Computed values

WSeTe (P6_3mc, #186), neutral point defect Te_{i}, 24-atom cell, from the pure elements | rev-vdW-DF2 (remark: doubtful: the cell, or its vacuum, may be too small for this result) | ΔEf: 4.2 eV
ScAlAs2 (R-3m, #166), (11-20) surface plane, 3.8 Å film | PET-OMAD-S (machine-learned potential) | surface energy σ: 0.8 J/m^2
YAgTe2 (P-421m), (100) surface, 6.9 Å film | HSE06@PBE | VBM depth below vacuum: 5.8 eV
cubic SrTiO3 (Pm-3m, #221), point defect Ba_{Sr}, 1 in 8 | HSE06 | theoretical width of the largest electronic gap close to EF: 3.281 eV | theoretical ε(lowest unoccupied) − ε(highest occupied): 3.281 eV; vs expt.: undoped SrTiO3 (Pm-3m): band gap = 3.2 eV (298 K)
PtS2 (P-3m1), sheet, 3 layers | LDA | theoretical band gap Eg: 0.5 eV; vs expt.: PtS2 (1T layered, P-3m1): band gap = 1.03 eV (few layers, film, 3.8 nm, 77 K, STS)
CoNiSi4 (R-3m), (11-20) surface, 5.7 Å film | LDA (remark: doubtful) | N(E) within ~0.2 eV of EF: 0.557 states/eV per atom
ordered Hf0.75Zr0.25O2 (I-42m, #121) | PBEsol | HfO2–ZrO2 mixing energy (P42/nmc endmembers as reference): 0.667 meV atom⁻¹
TiPdSi2 (P21/m), (010) surface, 3.5 Å film | PBEsol | vacuum work function: 4.6 eV
Fe6Co5Ni (Cmmm, #65), (010) surface plane, 17.8 Å film | r2SCAN+rVV10 | N(E) within ~0.2 eV of EF: 0.601 states/eV per atom | spin polarization ratio near the Fermi energy: -52.57 % | largest local magnetic moment (spin contribution): 3.165 Bohr magnetons
SnGeBi4Se8 (Cm), sheet, 1 layer | LDA (remark: doubtful) | vacuum work function: 5.8 eV
CsCl-type ScAg | PET-OMat-S (machine-learned potential) | mean atomic volume: 20 A^3/atom; vs expt.: volume = 19.86 Å³/atom (diffraction)
MgTe (F-43m, #216) | PBE | lattice parameter a: 6.508 Å | mass density: 3.661 g/cm^3 | average nearest-neighbor distance ⟨dNN⟩: 2.818 Å | average nearest-neighbor distance around Mg (CN = 4): 2.818 Å; vs expt.: a = 6.42 Å (zincblende); MgTe (wurtzite, P63mc): density = 3.85 g/cm³
Sr3SnHfTiO9 (Amm2) | PBE (remark: doubtful: it includes the strain energy of another functional's geometry) | enthalpy of formation: -2.9 eV atom⁻¹
Ga4ScAlN6 (Cm, #8), point defect C_{N} (site 2 of 6), 1 in 18 | r2SCAN | total magnetic moment per cell: 1 Bohr magnetons | largest local magnetic moment (spin contribution): 0.455 Bohr magnetons
CuIn2PS2 (I-4m2, #119) | PET-OMat-S (machine-learned potential) | mean atomic volume: 23 A^3/atom
ZnSiN2 (R3m, #160), (11-20) surface plane, 4.6 Å film | PBE | electron affinity: 4.5 eV